DFT results

Ca₃Cl₂Fe₂O₅ (space group I4/mmm); HSE06 hybrid DFT; calculated band gap 3.68 eV; vs experimental value: band gap = 2.08 eV (ellipsometry)
RbRuCl6 (space group R-3m); r2SCAN+rVV10; calculated band gap 0.76 eV
CdO₂Zn (space group P4̄m2); HSE06 hybrid DFT; calculated band gap 1.45 eV
InS₆Sb₃ (space group P2₁/m); HSE06 hybrid DFT; calculated band gap 1.76 eV
Ag₂Cl₉CoRb₃ (space group P3̄m1); r2SCAN+U+rVV10; calculated band gap 0.00 eV
AgBF₆Rb₂ (space group P1); HSE06 hybrid DFT; calculated band gap 5.02 eV
Li₃Ni₂O₆Pd (space group C2/m); HSE06 hybrid DFT; calculated band gap 0.12 eV
CrFLaO₄ (space group C2/m); HSE06 hybrid DFT; calculated band gap 3.94 eV
F₆Li₂MgPd (space group P1); HSE06 hybrid DFT; calculated band gap 3.66 eV
MnRuSiV (space group F4̄3m); r2SCAN meta-GGA; calculated band gap 0.00 eV
DyBi2O4Cl (space group P4/mmm); GW (G0W0@r2SCAN) (remark: 4f levels left out); calculated band gap 2.88 eV
Cs2NaYSb2 (space group Ibam); HSE06 hybrid DFT; calculated band gap 1.75 eV
CsGeSe₃Y (space group P2₁/m); HSE06 hybrid DFT; calculated band gap 1.52 eV
NiSb₂Zr₂ (space group P6₃/mmc); r2SCAN meta-GGA; calculated band gap 0.00 eV
Ba₂N₂S (space group C2/c); HSE06 hybrid DFT; calculated band gap 1.28 eV
tetragonal double perovskite Ba₂HoO₆Ta; GW (G0W0@r2SCAN) (remark: 4f levels left out); calculated band gap 5.61 eV
Ge₂K₂O₇Pb₂ (space group P3̄); HSE06 hybrid DFT; calculated band gap 4.13 eV
CsRbP3 (space group Fmmm); r2SCAN+rVV10; calculated band gap 0.98 eV
CuO₆Sr₂W (space group I4/mmm); HSE06 hybrid DFT; calculated band gap 2.77 eV
C₄H₁₄O₆P₂Sn (space group P2₁/c); r2SCAN+rVV10; calculated band gap 6.13 eV
HfNiO₆Pt (space group P4₂nm); r2SCAN+U; calculated band gap 0.12 eV
BaRu2O6 (space group P-31m); GW (G0W0@r2SCAN); calculated band gap 1.30 eV
CHCuN7 (space group P212121); HSE06 hybrid DFT; calculated band gap 3.16 eV
Pd₂Si₄Y₃ (space group C2/m); r2SCAN meta-GGA; calculated band gap 0.00 eV
Cs2LaTa6O3Br15 (space group P-31c); HSE06 hybrid DFT; calculated band gap 2.13 eV
Ba3Cu2Zn2As4 (space group P-3m1); r2SCAN+rVV10; calculated band gap 0.00 eV
I₂Pb₃Po₂ (space group C2/m); HSE06 hybrid DFT; calculated band gap 1.18 eV
O₇Rh₂Sr₃ (space group Ccce); HSE06 hybrid DFT; calculated band gap 1.00 eV
AsCrSe (space group Pca2₁); r2SCAN meta-GGA; calculated band gap 1.11 eV
C16H24N6O22 (space group P-1); HSE06 hybrid DFT; calculated band gap 3.94 eV
CaCoF₆Zn (space group P3̄1c); HSE06 hybrid DFT; calculated band gap 5.15 eV
As₂O₆TbTl₃ (space group P3̄m1); r2SCAN meta-GGA (remark: 4f levels left out); calculated band gap 2.93 eV